Calculated properties

[DFT-HSE06] CsKAs3 (space group Fmmm, #69): calculated smallest direct gap = 0.88 eV
[DFT-r2SCAN] CaNi2P2 (space group I4/mmm): ρph(300 K) along the best-conducting direction (r2SCAN) = 9.62 micro-ohm cm, r2SCAN electrical resistivity anisotropy ratio (max/min) = 1.91, phonon contribution to the resistivity at 77 K (Ziman formula, r2SCAN meta-GGA) = 1.79 micro-ohm cm, temperature coefficient of resistivity (TCR) due to electron-phonon scattering at room temperature, calculated with r2SCAN = 0.38 % per K, Drude relaxation time at room temperature (r2SCAN) = 15.7 fs, r2SCAN plasma frequency = 4.70 eV
[r²SCAN, of the electrons alone, at long wavelengths] CsNa2Li2Cl5 (space group Amm2, #38): refr. index = 1.542, n_max − n_min = 0.020
[DFT-r2SCAN] B2 TiBe: magnetization M = 0.00 μB/atom
[r²SCAN+rVV10] ThTe2 (space group P4/nmm, #129): D_calc = 8.35 g/cm³, E_coh = 5.09 eV atom⁻¹
[DFT-PBE] InSbTe (space group P3m1, #156): D_calc = 6.65 g/cm³, ΔE vs. competing phases = 215 meV per atom, E_coh = 2.49 eV atom⁻¹, N(EF) = 0.64 per eV per atom
[DFT-r2SCAN] Zr2RuRh (space group Fm-3m, #225): average volume per atom = 17.5 A^3/atom
[DFT-r2SCAN] Sc2Au (space group Pnma, #62): magnetization M = 0.00 μB/atom
[DFT-PBE] CoRu2Ga3Ge2 (space group P-1, #2): average volume per atom = 14.9 A^3/atom
[linear response in PBEsol] cubic Laves phase NaAu2: λep = 0.24
[DFT-r2SCAN] Th4C3N (space group Pm-3m, #221): D_calc = 10.75 g/cm³, ΔE vs. competing phases = 1 meV per atom, E_coh = 7.19 eV atom⁻¹, N(EF) = 0.39 per eV per atom
[DFT-r2SCAN] Cs2ThSe3 (space group Cmcm): D_calc = 4.65 g/cm³, ΔE vs. competing phases = 72 meV per atom, E_coh = 4.23 eV atom⁻¹
[DFT-r2SCAN] TiBeSi (space group P-6m2, #187): heat of formation = -0.55 eV atom⁻¹
[r²SCAN, from the Fermi surface] CaY3ScSi3 (space group P-31m, #162): average plasma frequency = 1.08 eV
[DFT-r2SCAN] ilmenite-type LiNbO3 (remark: without LO-TO splitting): highest phonon wavenumber at q = 0 (without LO–TO splitting) = 789 cm^-1; vs experiment: highest zone-centre phonon 738 cm⁻¹ (powder, Raman scattering)
[r²SCAN+rVV10] Rb2TeI2Cl4 (space group P-1, #2): average volume per atom = 34.5 A^3/atom
[DFT-r2SCAN] NaGa2 (space group P6/mmm): heat of formation = -0.16 eV atom⁻¹
[DFT-r2SCAN] ZrNiP (space group P63/mmc, #194): solar-weighted absorptance of a planar surface = 52 %, Q_LSP (−ε′/ε″) at 633 nm = 0.00, reflectance at 633 nm = 44 %
[DFT-r2SCAN] forsterite (Mg2SiO4): average volume per atom = 10.3 A^3/atom; vs experiment: volume 10.37 Å³/atom (295 K, diffraction)
[DFT-HSE06] AcHO (space group P42/mmc, #131): calculated electronic band gap = 4.01 eV
[DFT-HSE06] Mg2HgF6 (space group P-31m): calculated electronic band gap = 5.01 eV
[PBEsol, with the gap widened to HSE06's] NaBiSe2 (space group R-3m, #166), carriers: holes: electronic dielectric constant with a scissor shift to the HSE06 band gap = 9.7, ε_static (Eg widened to the HSE06 value) = 39.8
[LDA against the same mixture] Na2CaSiO4 (space group P213, #198), compare: mixture: formation energy with respect to competing phases (LDA) = 67 meV per atom
[DFT-r2SCAN] YRh2B2 (space group I4/mmm): heat of formation = -0.75 eV atom⁻¹
[PET-OMAD, Reuss's bound at 300 K (on a structure that the potential relaxed and DFT didn't)] Pd3Tl2S2 (space group R-3m, #166): bulk modulus in the Reuss approximation at room temperature computed with a machine-learned force field = 51 GPa
[r²SCAN linear response, Monte Carlo] Ca2MnZnSb2F2 (space group P-4m2), transition: Néel: T_N (linear response) = 283 K
[Boltzmann equation in PET-OMat, on a structure that the potential relaxed and DFT didn't] LiTm2PS2 (space group R3m), temperature: 300: direction-averaged lattice thermal conductivity at room temperature from the phonon BTE with a machine-learning interatomic potential = 6.44 W/mK, lattice thermal conductivity (LTC) along the highest-LTC direction, MLFF-based BTE, 300 K = 8.40 W/mK, smallest eigenvalue of κ_lat (ML potential, phonon BTE, T = 300 K) = 2.52 W/mK, κph anisotropy ratio (max/min, 300 K, MLFF + BTE) = 3.33, κL,avg (300 K, isotopically pure, BTE, MLIP) = 6.46 W/mK, average fractional linewidth Γ/ω at room temperature from the phonon BTE with an ML potential = 2.1 %
[DFT-r2SCAN] KTaN2 (space group I-42d, #122): electron band mass = 0.87 m₀
[r²SCAN+rVV10] RaAsS3 (space group P21/c, #14): mean refractive index change per unit pressure = 60.52 10⁻³ per GPa, max. stress optical coefficient (SOC) = 34.29 per TPa, max. AOFM for longitudinal acoustic waves = 203.8 10⁻¹⁵ s³/kg, largest Brillouin scattering figure of merit n⁷p²/ρv = 2389.5 10⁻⁹ m² s/kg
[DFT-r2SCAN] La3NpO8 (space group Pm-3m, #221): calculated electronic band gap = 1.16 eV
[r²SCAN+rVV10] BaPbHf2S6 (space group Pmn21, #31) (remark: without LO-TO splitting): highest phonon wavenumber at q = 0 (without LO–TO splitting) = 429 cm^-1
[DFT-r2SCAN] V2S5 (space group C2/m): D_calc = 3.16 g/cm³, ΔE vs. competing phases = 236 meV per atom, E_coh = 4.12 eV atom⁻¹, N(EF) = 0.33 per eV per atom; vs experiment: V2S5 (phase not stated): density 3 g/cm³ (288 to 298 K)